DFT results

MgFeIrO6 in P-31c / r2SCAN+U (remark: without LO-TO splitting) / highest zone-center phonon 740 cm-1
KNaNdTaO₅ in P4/nmm, No. 129 / DFT-r2SCAN (remark: without LO-TO splitting) / highest zone-center phonon 823 cm-1
Sr₂(SeO₄)F₂ in C2/c, No. 15 / DFT-r2SCAN (remark: without LO-TO splitting) / highest zone-center phonon 890 cm-1
perovskite LaZrO₂N / DFT-r2SCAN (remark: without LO-TO splitting) / highest zone-center phonon 765 cm-1
EuCrTeO₆ in P3̄1c, No. 163 / DFT-r2SCAN (remark: without LO-TO splitting) / highest zone-center phonon 685 cm-1
HoPS in Pnma, No. 62 / DFT-r2SCAN (remark: without LO-TO splitting) / highest zone-center phonon 414 cm-1
SrNbF₇ in P2₁/m, No. 11 / DFT-r2SCAN (remark: without LO-TO splitting) / highest zone-center phonon 646 cm-1
MgScCrS₄ in Imma, No. 74 / DFT-r2SCAN (remark: without LO-TO splitting) / highest zone-center phonon 383 cm-1
WMo₃Se₈ in P6̄m2, No. 187 / r2SCAN+rVV10 (remark: without LO-TO splitting) / highest zone-center phonon 355 cm-1
Ce2Ac2O7 in Fd-3m / DFT-r2SCAN (remark: without LO-TO splitting) / highest zone-center phonon 623 cm-1
Ag₂Co₃(P₂O₇)₂ in P1̄, No. 2 / r2SCAN+U (remark: without LO-TO splitting) / highest zone-center phonon 1193 cm-1
Magnéli phase V₅O₉ / r2SCAN+U (remark: without LO-TO splitting) / highest zone-center phonon 716 cm-1
GeTaF₇ in P2₁, No. 4 / r2SCAN+rVV10 (remark: without LO-TO splitting) / highest zone-center phonon 695 cm-1
Mg₂ZnO₃ in P3̄m1, No. 164 / DFT-r2SCAN (remark: without LO-TO splitting) / highest zone-center phonon 635 cm-1
Ca2MgAsP in Cmc21 / DFT-r2SCAN (remark: without LO-TO splitting) / highest zone-center phonon 351 cm-1
CaPtSbO6 in P-31c / DFT-r2SCAN (remark: without LO-TO splitting) / highest zone-center phonon 663 cm-1
SnO in Cmce, No. 64 / r2SCAN+rVV10 (remark: has imaginary modes; without LO-TO splitting) / highest zone-center phonon 572 cm-1
Rb₆MgS₄ in P6₃mc, No. 186 / r2SCAN+rVV10 (remark: without LO-TO splitting) / highest zone-center phonon 303 cm-1
SrZn₂Ti₂O₇ in Imm2, No. 44 / DFT-r2SCAN (remark: without LO-TO splitting) / highest zone-center phonon 746 cm-1
Hg₃CdS₄ in I4̄2m, No. 121 / r2SCAN+rVV10 (remark: without LO-TO splitting) / highest zone-center phonon 285 cm-1
Ca₂BiInO₆ in R3̄, No. 148 / DFT-r2SCAN (remark: without LO-TO splitting) / highest zone-center phonon 658 cm-1
marcasite FeTe₂ / DFT-r2SCAN (remark: without LO-TO splitting) / highest zone-center phonon 270 cm-1
forsterite (Mg₂SiO₄) in Pnma, No. 62 / DFT-r2SCAN (remark: without LO-TO splitting) / highest zone-center phonon 986 cm-1 [experiment: highest zone-centre phonon = 987 cm⁻¹ (single crystal, infrared reflectivity)]
CsBeAsO₄ in Pna2₁, No. 33 / DFT-r2SCAN (remark: without LO-TO splitting) / highest zone-center phonon 1001 cm-1
Ca₂Ta₂O₇ in C2/m, No. 12 / DFT-r2SCAN (remark: without LO-TO splitting) / highest zone-center phonon 905 cm-1
ZnSc₂F₈ in C2/m, No. 12 / DFT-r2SCAN (remark: without LO-TO splitting) / highest zone-center phonon 606 cm-1
Ba₄Sb₂SiSe₁₁ in Cmc2₁, No. 36 / r2SCAN+rVV10 (remark: has imaginary modes; without LO-TO splitting) / highest zone-center phonon 443 cm-1
Ba3TlBr in P21/m / r2SCAN+rVV10 (remark: without LO-TO splitting) / highest zone-center phonon 104 cm-1
Zr₃Cu₄Si₂ in P6̄2m, No. 189 / DFT-r2SCAN (remark: without LO-TO splitting) / highest zone-center phonon 378 cm-1
NiTa₂Te₂O₁₀ in P1̄, No. 2 / r2SCAN+U (remark: without LO-TO splitting) / highest zone-center phonon 845 cm-1
Bi₇O₅F₁₁ in C2, No. 5 / DFT-r2SCAN (remark: without LO-TO splitting) / highest zone-center phonon 595 cm-1 [experiment: highest zone-centre phonon = 595 cm⁻¹ (Raman spectroscopy)]
LaCoSi in P4/nmm, No. 129 / r2SCAN+rVV10 (remark: without LO-TO splitting) / highest zone-center phonon 354 cm-1